formula & symmetry & case & method & remark & result & expt. \\
\hline
rhombohedral RuCoAl4 & R-3m & Ge_Al center (4-fold site), 25% Ge-doped & DFT-r2SCAN & - & DOS within ~0.4 eV of EF 0.459 states/eV per atom & - \\
Ta6CN2 & P-31m & O substituting for N, 1 in 6 & DFT-PBE & - & DOS within ~0.4 eV of EF 0.352 states/eV per atom & - \\
monoclinic GdY5 & Pm & - & DFT-r2SCAN & - & DOS within ~0.4 eV of EF 0.961 states/eV per atom; spin polarization near the Fermi level 0.96 %; largest single-site spin moment (m_max) 7.664 μ_B & - \\
trigonal Be2YTaSi2 & P-3m1 & La_Y center, 1 in every 4 substituted & DFT-PBEsol & - & DOS within ~0.4 eV of EF 0.228 states/eV per atom & - \\
monoclinic Ta3Nb2C5 & C2/m & - & DFT (LDA) & - & DOS within ~0.4 eV of EF 0.329 states/eV per atom & - \\
2H-BaCoO3 & P63/mmc & - & DFT-r2SCAN & - & DOS within ~0.4 eV of EF 0.377 states/eV per atom; spin polarization near the Fermi level -93.63 %; largest single-site spin moment (m_max) 0.798 μ_B & ordered moment = 0.53 μB (hexagonal, chains of face-sharing CoO6 octahedra, for Co, neutron powder diffraction) \\
cubic Mo6IrPt & Pm-3 & Pb_Pt center, 1 in every 4 substituted & AM05 & doubtful: the average over energy may be far from the value at the Fermi level itself, and can even change the other way & DOS within ~0.4 eV of EF 1.042 states/eV per atom & - \\
trigonal SiSn & P3m1 & Al_Si center (next to 4 Si), 1 in every 12 substituted & DFT-PBEsol & - & DOS within ~0.4 eV of EF 0.131 states/eV per atom & - \\
rhombohedral Hf2Ti3CN4 & R3m & - & DFT-PBEsol & - & DOS within ~0.4 eV of EF 0.344 states/eV per atom & - \\
PtCuAsS2 & Cmc21 & - & optB86b-vdW & - & DOS within ~0.4 eV of EF 0.204 states/eV per atom & - \\
cubic MnZn & Pm-3m & Ni_Mn center, 25% Ni-doped & DFT-PBEsol & - & DOS within ~0.4 eV of EF 0.595 states/eV per atom; spin polarization near the Fermi level -39.85 %; net magnetic moment of the simulation cell (spin only) 8.171 μ_B; largest single-site spin moment (m_max) 2.708 μ_B & - \\
tetragonal MoGeSi & I4mm & Si_Mo^{0} center, 27-atom host supercell & DFT-PBEsol & - & DOS within ~0.4 eV of EF 0.295 states/eV per atom & - \\
trigonal WSiC2 & P3m1 & V_W^{0} center, 36-atom host supercell & DFT-PBEsol & - & DOS within ~0.4 eV of EF 0.335 states/eV per atom & - \\
orthorhombic TaTi3Si4 & Pmmm & - & LAK & - & DOS within ~0.4 eV of EF 0.514 states/eV per atom & - \\
NbAsP & C2/m & Se substituting for P, 1 in 12 & DFT-PBE & - & DOS within ~0.4 eV of EF 0.174 states/eV per atom & - \\
monoclinic Ag2As2S3Te2Se & Cm & - & DFT-PBE & - & DOS within ~0.4 eV of EF 0.267 states/eV per atom & - \\